Computed values

Compound  Space group  Method  Remark  Result  expt.
Ag2 Hg1 Sn1 Te4  #121  HSE  -  theoretical direct gap E<sub>g</sub>^dir 0.26 eV  -
orthorhombic aluminium molybdate  -  HSE  -  theoretical direct gap E<sub>g</sub>^dir 5.48 eV; theoretical energy gap including spin-orbit interaction 5.42 eV; ρ 3.39 g/cc; ΔE vs. competing phases -56 meV atom⁻¹  -
rhombohedral ZnIn<sub>2</sub>S<sub>4</sub> (zinc thioindate)  R3m  HSE  -  theoretical direct gap E<sub>g</sub>^dir 1.08 eV  ZnIn2S4 (hexagonal, P63mc): band gap 2.4 eV (powder, UV-vis diffuse reflectance)
tetragonal Al<sub>2</sub>SiTe  I-42d  r2SCANh  -  theoretical direct gap E<sub>g</sub>^dir 1.70 eV; ρ 3.31 g/cc; ΔE vs. competing phases 33 meV atom⁻¹  -
hexagonal Ba<sub>2</sub>CrNbO<sub>6</sub>  P6<sub>3</sub>/mmc  HSE  -  theoretical direct gap E<sub>g</sub>^dir 3.23 eV  -
Zn2Ge2AsP3  C2  HSE  -  theoretical direct gap E<sub>g</sub>^dir 1.94 eV; ρ 4.44 g/cc; ΔE vs. competing phases 4 meV atom⁻¹  -
Cs1 O2 Sm1  #194  HSE  4f levels left out  theoretical direct gap E<sub>g</sub>^dir 4.36 eV  -
1T-ZrS2  P-3m1  HSE  -  theoretical direct gap E<sub>g</sub>^dir 2.45 eV  -
MgCd2ZnTe4  I-42m  HSE  -  theoretical direct gap E<sub>g</sub>^dir 2.06 eV  -
orthorhombic AgGaTeSe  I2<sub>1</sub>2<sub>1</sub>2<sub>1</sub>  HSE  -  theoretical direct gap E<sub>g</sub>^dir 1.28 eV  -
rhombohedral Sr<sub>4</sub>CaO<sub>5</sub>  R-3m  HSE  -  theoretical direct gap E<sub>g</sub>^dir 4.98 eV  -
ScZrNi2SnSb  R3m  r²SCAN  -  theoretical direct gap E<sub>g</sub>^dir 0.99 eV  -
cubic MgHg<sub>3</sub>S<sub>4</sub>  P-43m  HSE  -  theoretical direct gap E<sub>g</sub>^dir 1.37 eV  -
LaGeSbO6  P312  HSE  -  theoretical direct gap E<sub>g</sub>^dir 5.72 eV  -
Mg3CdS4  Pmn21  HSE  -  theoretical direct gap E<sub>g</sub>^dir 3.88 eV; theoretical energy gap including spin-orbit interaction 3.86 eV  -
rhombohedral PbSnTeSe  R3m  HSE06+D3  -  theoretical direct gap E<sub>g</sub>^dir 0.34 eV; theoretical energy gap including spin-orbit interaction 0.12 eV; ρ 7.61 g/cc; ΔE vs. competing phases 29 meV atom⁻¹  -
orthorhombic TaSbO<sub>4</sub>  Pnna  HSE06+D3  -  theoretical direct gap E<sub>g</sub>^dir 4.14 eV; ρ 7.65 g/cc; ΔE vs. competing phases -36 meV atom⁻¹  TaSbO4 (stibiotantalite, Pna21): density 7.583 g/cm³ (synthetic, calculated from X-ray cell); TaSbO4 (Pna21): band gap 3.7 eV (powder, diffuse reflectance)
hexagonal BiTeCl (bismuth tellurium chloride)  P6<sub>3</sub>mc  HSE  -  theoretical direct gap E<sub>g</sub>^dir 1.84 eV  band gap 0.7 eV (polar hexagonal layered, optical spectroscopy)
tetragonal BaS<sub>3</sub> (barium trisulfide)  P-42<sub>1</sub>m  HSE  -  theoretical direct gap E<sub>g</sub>^dir 2.48 eV  BaS3 (P-421m): optical gap 2.6 eV (give or take 0.1, at room temperature, from a Tauc plot of transmittance, on a polycrystalline film)
monoclinic Mg<sub>4</sub>Mo<sub>2</sub>O<sub>9</sub>  C2/c  HSEsol  -  theoretical direct gap E<sub>g</sub>^dir 1.81 eV; theoretical energy gap including spin-orbit interaction 1.74 eV; ρ 4.62 g/cc; ΔE vs. competing phases 51 meV atom⁻¹  -
tetragonal CaTi<sub>4</sub>O<sub>9</sub>  P4/n  HSE  -  theoretical direct gap E<sub>g</sub>^dir 4.26 eV  -
monoclinic Sr<sub>5</sub>W<sub>3</sub>O<sub>14</sub>  Cc  HSE  -  theoretical direct gap E<sub>g</sub>^dir 4.16 eV; theoretical energy gap including spin-orbit interaction 3.93 eV; ρ 6.37 g/cc; ΔE vs. competing phases 56 meV atom⁻¹  -
tetragonal KLiTe  P4/nmm  HSE06+D3  -  theoretical direct gap E<sub>g</sub>^dir 3.67 eV; ρ 3.53 g/cc; ΔE vs. competing phases -69 meV atom⁻¹  -
rhombohedral KNdTe<sub>2</sub>  R-3m  HSE  4f levels left out  theoretical direct gap E<sub>g</sub>^dir 2.69 eV  -